Q: What does DFT-PBEsol give for an atomically thin sheet of PtPdSe2Te2 (remark: doubtful)?
A: The conduction band minimum below the vacuum level is 3.84 eV.

Task: estimate the PW91 result for a (11-20) slab of delta-WN [P-6m2, #187] (slab thickness = 8.5 Å).
Answer: work function Φ 4.22 eV
Experiment gives WN (phase not stated) a work function of 5 eV (capacitor top electrode material).

Task: estimate the MS2 result for zircon-type CaCrO4 (remark: doubtful: it includes the strain energy of another functional's geometry).
Answer: heat of formation -2.38 eV/atom
In the lab, it shows a formation enthalpy of -1379 kJ/mol (tetragonal).

Q: What does DFT-PBEsol give for a (010) slab of brookite TiO2 [Pbca, #61] (slab thickness = 13.8 Å)?
A: The valence band maximum below the vacuum level is 7.79 eV.
Experimentally, TiO2 (anatase, I41/amd) has an ionisation energy of 7.3 eV (valence band maximum relative to vacuum).

Task: estimate the DFT-HSE06 result for a sheet of HfPtS4 [P2/m] (1 layer) (remark: doubtful: the cell's symmetry or starting geometry may have kept it from a lower structure).
Answer: valence band maximum below the vacuum level 6.51 eV

Q: What does DFT-r2SCAN give for a substitutional sulfur impurity at the nitrogen site (S_N) (site 3 of 3) in rhombohedral HfTi4N5 [R-3m, #166] (x_S = 20%)?
A: The N(E) within ~0.4 eV of EF is 0.483 states/eV per atom.

Q: What does DFT-PBE give for Mn2CoAuAl4 [Pmmm]?
A: The computed energy band gap is 0.00 eV.

Task: estimate the DFT-PBEsol result for monoclinic MgCdSeS [Cm, #8].
Answer: CBM effective mass 0.15 m₀

Q: What does DFT-PBE give for the (010) surface of SnGeO4 [Cmmm] (10.0 Å film)?
A: The valence band maximum below the vacuum level is 7.16 eV.

Task: estimate the PBE+D3(BJ) result for an atomically thin sheet of trigonal TiPI [P3m1, #156] (2-layer slab) (remark: doubtful).
Answer: conduction band minimum below the vacuum level 3.74 eV

Task: estimate the DFT-PBEsol result for a neutral mercury vacancy (Vac_Hg) (site 2 of 2) in orthorhombic Hg4GaVO8 [F222, #22] (supercell size: 28 atoms).
Answer: total magnetic moment per cell 2.001 μB and largest local magnetic moment (spin contribution) 0.261 μB

Task: estimate the PET-OMat-S (machine-learned potential) result for a (010) slab of monoclinic TiIrSi2 [P21/m, #11] (slab thickness = 4.0 Å).
Answer: γ_surf 1.48 J m-2

Q: What does DFT-PBE give for the (110) surface of TiNbGe4 [F222] (4.4 Å film)?
A: The work function Φ is 4.09 eV.

Task: estimate the DFT-PBEsol result for a (11-20) slab of trigonal AuNiPdSn [P3m1, #156] (slab thickness = 6.0 Å) (remark: doubtful: the cells may differ in a second way, such as a distortion that only some of them made, so their differences needn't come from the stated change).
Answer: work function Φ 4.65 eV

Task: estimate the DFT-PBE result for the (100) surface of RhCuAl4 [I422] (9.0 Å film).
Answer: work function Φ 4.45 eV

Q: What does DFT-PBE give for a substitutional zinc impurity at the gallium site (Zn_Ga) (site 2 of 3) in monoclinic In3Ga3As5Sb [Pm, #6] (1/6 substitution)?
A: The a is 7.414 Å, the lattice parameter b is 4.262 Å, the lattice constant c is 10.47 Å, the mean dopant–neighbour distance over the 4 closest atoms is 2.514 Å and the relative variation of the volume per atom is -0.464 %.

Task: estimate the PET-OMat-S (machine-learned potential) result for triclinic Cu2ZnSnSTe3 [P1, #1].
Answer: atomic volume 26.9 Å³/atom

Task: estimate the DFT-PBE result for a substitutional lanthanum impurity at the barium site (La_Ba) in trigonal Ba2SrZr3O9 [P-3m1, #164] (1/4 substitution).
Answer: computed largest spacing between adjacent energy levels near the Fermi level 3.261 eV and computed gap between the highest occupied and lowest unoccupied levels 0.000 eV

Task: estimate the vdW-DF-C09 result for an atomically thin sheet of monoclinic SnGeS2Se2 [Pm, #6] (1-layer slab).
Answer: computed Eg (direct) 0.486 eV

Q: What does rev-vdW-DF2 give for a (100) slab of tetragonal LaIrGe3 [I4mm, #107] (slab thickness = 11.2 Å)?
A: The computed energy band gap is 0.00 eV.
In the lab, bulk LaIrGe3 (I4mm) shows a band gap of 0 eV (a metal, no gap).

Task: estimate the vdW-DF-C09 result for a neutral Ni vacancy in Fe2Co2PtNi [P4mm] (24-atom cell, from the pure elements) (remark: doubtful: it includes the strain energy of another functional's geometry).
Answer: formation energy 1.58 eV

Q: What does optB88-vdW give for a neutral bromine vacancy (V_Br) in alpha-HfNBr (supercell size: 24 atoms)?
A: The computed largest spacing between adjacent energy levels near the Fermi level is 1.657 eV and the computed gap between the highest occupied and lowest unoccupied levels is 0.000 eV.

Task: estimate the DFT-HSE06 result for a (100) slab of orthorhombic GeSi5 [Imm2, #44] (5.8 Å slab, dangling bonds saturated with H).
Answer: conduction band minimum below the vacuum level 3.05 eV

Q: What does PET-OMAD-S (machine-learned potential) give for a neutral Ti vacancy in Hf2TiC3 [P-3m1] (24-atom cell, from the pure elements)?
A: The formation energy is 9.38 eV.